Q: What does PBEsol give for Sc₄AgRh₃ in Im3̄m?
A: The atomic volume is 17 Å3/atom.

Task: estimate the SevenNet-l3i5 (machine-learned potential) result for OsAl₂ in I4/mmm ((110) plane strained biaxially by -1%).
Answer: strain energy Es 2.753 meV atom⁻¹ and direction-averaged in-plane stress σip (positive for tension) -3.217 GPa

Measurements on unstrained PbSe (Fm-3m) find a hole mass of 0.34 m_e (300 K).
Q: What does PBEsol give for rock-salt lead selenide in Fm3̄m (+1.2% uniaxial deformation along [001]) (remark: doubtful: the gap is so narrow that the bands may be inverted)?
A: The mh* (harmonic average over directions) is 0.092 m_e.

Q: What does PBEsol give for titanium aluminide in Pnma?
A: The density of states within about 0.2 eV of the Fermi energy is 0.630 states/eV per atom.

Task: estimate the HSE06@PBE result for tetragonal SiS2 in I-42d (-1.5% biaxial strain in the (001) plane).
Answer: theoretical band-gap energy 3.9 eV

In experiments on unstrained InP (F-43m), the band gap is 1.35 eV (300 K).
Q: What does HSE06@PBE give for zinc-blende indium phosphide in F4̄3m (+1.2% uniaxial deformation along [110])?
A: The theoretical Eg (direct) is 1.272 eV.

Task: estimate the EAM (force field) result for CsCl-type cobalt aluminide (+2% strain along the [001] axis, no transverse cell relaxation).
Answer: strain energy Es 3.498 meV atom⁻¹ and axial stress under uniaxial loading (tensile positive) 5.143 GPa

Q: What does r2SCAN give for Mo₃Ag in Pm3̄m?
A: The ΔHf is 0.4 eV per atom.

When InN (P63mc) is measured, the C11 is 225 GPa (film, grazing-incidence inelastic x-ray scattering), the C13 is 108 GPa (film, grazing-incidence inelastic x-ray scattering) and the C33 is 265 GPa (film, grazing-incidence inelastic x-ray scattering). When unstrained InN (P63mc) is measured, the C12 is 104 GPa (298 K).
Q: What does PBEsol give for wurtzite indium nitride ((0001) plane strained biaxially by +4.5%)?
A: The G_Hill is 52.36 GPa, the Young's modulus E in the Hill approximation is 134.1 GPa, the elastic tensor component C11 is 180.3 GPa, the elastic tensor component C12 is 68.01 GPa, the elastic tensor component C13 is 70.79 GPa and the elastic tensor component C33 is 143.2 GPa.

When K (Im-3m) is measured, the volume is 75.62 Å³/atom (diffraction).
Task: estimate the PBEsol result for K in Im-3m.
Answer: atomic volume 71 Å3/atom

Task: estimate the SevenNet-l3i5+D3(BJ) (machine-learned potential) result for rubidium azide in R3̄m.
Answer: elastic tensor component C11 25.47 GPa, elastic tensor component C12 17.69 GPa, elastic tensor component C13 17.71 GPa, elastic tensor component C33 43.99 GPa and elastic tensor component C44 -3.24 GPa

When TiAl3 (I4/mmm) is measured, the resistivity is 20 μΩ cm (film, approximate value).
Task: estimate the PBEsol result for D022 titanium trialuminide (+2% strain along the [110] axis, no transverse cell relaxation).
Answer: electron-phonon resistivity at 300 K 11 μΩ cm